GGA-PBE run on V2Hf3N5 (R-3m, No. 166), uniaxial [0001] strain of +3%, laterally clamped finished: mean distance to the nearest neighbour = 2.198 Å, shortest distance from V to its first shell of neighbours = 2.083 Å, longest distance from V to its first shell of neighbours = 2.242 Å
LAK run on A15 AuTi3 finished: formation energy = -0.3 eV/atom
DFT-LDA run on CsCl-type AgSc finished: bulk modulus = 102 GPa
GGA-PBEsol run on ordered Ta0.5Nb0.5WSe4 (Pm, No. 6) finished: calculated band gap = 0.0 eV
GGA-PBE run on BiPb (Pm-3m, No. 221) finished: density of states within about 0.2 eV of the Fermi level = 0.623 states/eV per atom, mean Fermi velocity = 11.03 10⁵ m/s, energy relative to the C2/m structure = -41.42 meV/atom
GGA-PBEsol run on ordered Hf0.25Zr0.25Ti0.5O2 (Cm, No. 8) finished: formation energy = -3.3 eV/atom
r2SCAN meta-GGA run on ordered Ta0.75Nb0.25C (C2/m, No. 12) finished: volume = 11 Å³/atom
HSE06@PBE run on SiO2 (P6222), -1.5% uniaxial strain along [1-100] finished: calculated band gap = 7.4 eV; vs expt.: unstrained SiO2 (phase not stated): band gap 9.0 eV (300 K)
GGA-PBEsol run on YScV2Si4S4 (I4mm) finished: density of states within about 0.4 eV of the Fermi level = 0.443 states/eV per atom
GGA-PBEsol run on ordered VS1.5Se0.5, ultrathin sheet, cell parameters taken from Sn2S3Se (remark: doubtful) finished: work function = 5.6 eV
MACE-MPA-0 (machine-learned potential) run on LuInO2Se (P2/m), at 10 GPa finished: volume = 17 Å³/atom
AM05 run on ordered Cd0.25Zn0.75S0.5Te0.5 (Cmm2, No. 35) finished: hole mass (harmonic mean over directions) = 0.233 m_e
r2SCAN+D3(BJ) run on Mg3H4O5 (P-3m1), +1% uniaxial strain along [1-100] finished: calculated smallest direct gap = 4.849 eV
PET-OMat-S (machine-learned potential) run on calcite-type vanadium borate, under biaxial strain of +2.4% in the (0001) plane, other dimensions fixed finished: energy relative to the unstrained cell = 16.57 meV/atom, mean in-plane stress, positive in tension = 11.20 GPa
DFT-LDA run on HfSnO4 (Cmmm), -0.75% biaxial strain in the (001) plane finished: energy relative to the unstrained cell = 1.512 meV/atom, mean in-plane stress, positive in tension = -2.711 GPa
GGA-PBE run on titanium orthosilicate (TiSiO4) (C2, No. 5), under biaxial strain of +1.5% in the (100) plane, other dimensions fixed finished: calculated smallest direct gap = 3.429 eV
GGA-PBEsol run on Al5ScN6 (P3m1, No. 156) finished: hole mass (harmonic mean over directions) = 1.382 m_e
r2SCAN meta-GGA run on ordered Cs0.5K0.5Cl (R-3m, No. 166), at 2 gigapascals finished: calculated smallest direct gap = 5.969 eV
r2SCAN meta-GGA run on NbNiBa4O8 (Cmmm, No. 65) finished: largest spin moment on one atom = 1.090 μB
rev-vdW-DF2 run on PbHgSe2 (Cm) finished: formation energy = -0.2 eV/atom
MS2 run on rhodochrosite (manganese carbonate) (R-3c, No. 167) finished: largest spin moment on one atom = 4.551 μB; vs expt.: ordered moment 5 μB (calcite, for Mn)
GGA-PBE run on Ni2Cu3 (C2/m), +2% biaxial strain in the (001) plane finished: energy relative to the unstrained cell = 5.800 meV/atom, mean in-plane stress, positive in tension = 4.012 GPa
GGA-PBEsol run on hafnium silicate (HfSiO4) (I4_1/amd, No. 141), +3.38% shear, axes [100] and [001] finished: calculated band gap = 5.1 eV; vs expt.: unstrained HfSiO4 (amorphous): band gap 6.0 eV
GGA-PBEsol run on C49 zirconium disilicide, +1% biaxial strain parallel to (001) finished: volume = 17 Å³/atom; vs expt.: unstrained ZrSi2 (Cmcm): volume 16.79 Å³/atom (diffraction)
PET-OMat-S (machine-learned potential) run on BiLiRb2Cl6 (P4/mmm, No. 123) (remark: without LO-TO splitting) finished: highest zone-center phonon frequency = 245 cm-1
PBE+U run on InPt2Gd2 (Pbam, No. 55) finished: net magnetic moment = 2.9 μB/atom
r2SCAN meta-GGA run on CuPtAsS2 (Cmc2_1, No. 36) finished: longest distance from As to its first shell of neighbours = 2.460 Å
PBE+D3(BJ) run on ordered Mg0.25Zn0.75O (Cm, No. 8), chemically ordered, Cm (remark: doubtful: it includes the strain energy of another functional's geometry) finished: energy relative to the Pm order with 38% unlike pairs = -0.544 meV/atom
GGA-PBE run on ordered K1.5Na1.5Cu3As2 (Cm, No. 8), -2.25% biaxial strain parallel to (001) finished: calculated band gap = 0.7 eV
PET-OMAD-S (machine-learned potential) run on Zr3CN2 (C2/m) finished: bulk modulus = 232 GPa
SevenNet-l3i5 (machine-learned potential) run on AlInCdO4 (Imma, No. 74) finished: formation energy = -1.9 eV/atom
vdW-DF-cx run on ScInO3 (P3m1, No. 156) (remark: doubtful) finished: hole mass (harmonic mean over directions) = 0.991 m_e